{"formula": "Rb₃ThU₂O₉", "sg": "P3m1", "xc": "HSE06", "calculated least direct gap [eV]": 2.90}
{"formula": "PuSbO₄(OH)₂", "sg": "P1̄", "xc": "HSE06", "calculated least direct gap [eV]": 2.66}
{"formula": "Li₂MgPuSe₄", "sg": "P2/m", "xc": "HSE06", "calculated least direct gap [eV]": 1.35}
{"formula": "Cs₂(O₂)Br", "sg": "C2/m", "xc": "HSE06", "calculated least direct gap [eV]": 2.74}
{"formula": "Ba₆P₂NF₃", "sg": "C2/m", "xc": "HSE06", "calculated least direct gap [eV]": 1.71, "calculated band gap with spin-orbit coupling [eV]": 1.71}
{"formula": "BP₂H₅", "sg": "P1", "xc": "HSE06", "calculated least direct gap [eV]": 4.24, "calculated band gap with spin-orbit coupling [eV]": 4.04}
{"formula": "Cs2AgSrF6", "sg": "I4/mmm", "xc": "HSE06", "calculated least direct gap [eV]": 2.63}
{"formula": "V₄O₅F₇", "sg": "P1", "xc": "HSE06", "calculated least direct gap [eV]": 2.59}
{"formula": "Cs2AgAlSb2", "sg": "Ibam", "xc": "r²SCAN+rVV10", "calculated least direct gap [eV]": 0.42, "calculated band gap with spin-orbit coupling [eV]": 0.24}
{"formula": "Fr₂AuCl₄", "sg": "P4/mmm", "xc": "HSE06", "calculated least direct gap [eV]": 1.82, "calculated band gap with spin-orbit coupling [eV]": 1.77}
{"formula": "Ba₂AmSbO₆", "sg": "R3̄", "xc": "HSE06", "calculated least direct gap [eV]": 2.77}
{"formula": "Cs2NaCmI6", "sg": "Fm-3m", "xc": "HSE06", "calculated least direct gap [eV]": 4.15, "calculated band gap with spin-orbit coupling [eV]": 3.73}
{"formula": "NaCa₂TiCl₈", "sg": "P2/m", "xc": "HSE06", "calculated least direct gap [eV]": 2.89}
{"formula": "Cs₆Dy₂₁S₃₄Cl", "sg": "C2/m", "xc": "HSE06", "remark": "4f levels left out", "calculated least direct gap [eV]": 2.75}
{"formula": "ReSbOF₁₀", "sg": "Cmmm", "xc": "HSE06", "calculated least direct gap [eV]": 4.39, "calculated band gap with spin-orbit coupling [eV]": 4.34, "calculated least direct gap with spin-orbit coupling [eV]": 4.35}
{"formula": "RbNbV2O8", "sg": "Pnma", "xc": "HSE06", "calculated least direct gap [eV]": 4.01, "calculated band gap with spin-orbit coupling [eV]": 3.99}
{"formula": "C-type lutetium pyrosilicate", "xc": "GW (G0W0@r²SCAN)", "calculated least direct gap [eV]": 7.60, "quasiparticle weight at valence top": 0.80, "quasiparticle weight at conduction bottom": 0.86, "calculated band gap with spin-orbit coupling [eV]": 7.52, "calculated least direct gap with spin-orbit coupling [eV]": 7.52, "lab value": "optical gap = 7.15 eV (10 K, exciton peak in synchrotron VUV luminescence excitation)"}
{"formula": "Ge₃As₂Te₆", "sg": "R3̄m", "xc": "HSE06", "calculated least direct gap [eV]": 0.51, "calculated band gap with spin-orbit coupling [eV]": 0.26, "calculated least direct gap with spin-orbit coupling [eV]": 0.26}
{"formula": "C₄H₆N₆O₅", "sg": "P2₁", "xc": "HSE06", "calculated least direct gap [eV]": 3.35, "calculated band gap with spin-orbit coupling [eV]": 3.35}
{"formula": "LaMoO₄", "sg": "I4₁/a", "xc": "r²SCAN+U", "calculated least direct gap [eV]": 1.26}
{"formula": "Ra₂AmSbO₆", "sg": "R3̄m", "xc": "HSE06", "calculated least direct gap [eV]": 2.71}
{"formula": "CsCe₂AgS₅", "sg": "I4/mcm", "xc": "r²SCAN+rVV10", "calculated least direct gap [eV]": 0.47}
{"formula": "Rb₂K₂HgBi₂", "sg": "R3̄m", "xc": "HSE06", "calculated least direct gap [eV]": 1.03, "calculated band gap with spin-orbit coupling [eV]": 0.54, "calculated least direct gap with spin-orbit coupling [eV]": 0.56}
{"formula": "InPaGe₂O₈", "sg": "I4̄m2", "xc": "HSE06", "calculated least direct gap [eV]": 4.82, "calculated band gap with spin-orbit coupling [eV]": 4.59, "calculated least direct gap with spin-orbit coupling [eV]": 4.73}
{"formula": "K₂LiVAs₂", "sg": "Ibam", "xc": "HSE06", "calculated least direct gap [eV]": 0.84}
{"formula": "BaGdCuTeSe₂", "sg": "Cmcm", "xc": "HSE06", "calculated least direct gap [eV]": 1.68, "calculated band gap with spin-orbit coupling [eV]": 1.39}
{"formula": "Cu2O(AsO4)", "sg": "Pnnm", "xc": "HSE06", "calculated least direct gap [eV]": 0.44}
{"formula": "Ag₅Co₂F₁₂", "sg": "C2/m", "xc": "HSE06", "calculated least direct gap [eV]": 1.60}
{"formula": "Ba(OH)2", "sg": "P21/c", "xc": "HSE06", "calculated least direct gap [eV]": 6.33, "calculated band gap with spin-orbit coupling [eV]": 6.33}
{"formula": "SrErF₅", "sg": "C2/c", "xc": "r²SCAN", "remark": "4f levels left out", "calculated least direct gap [eV]": 8.15}
{"formula": "PbMgCo₂F₈", "sg": "P2/m", "xc": "HSE06", "calculated least direct gap [eV]": 4.93, "calculated band gap with spin-orbit coupling [eV]": 4.91}
{"formula": "elpasolite Rb₂NaFeF₆", "xc": "HSE06", "calculated least direct gap [eV]": 5.30}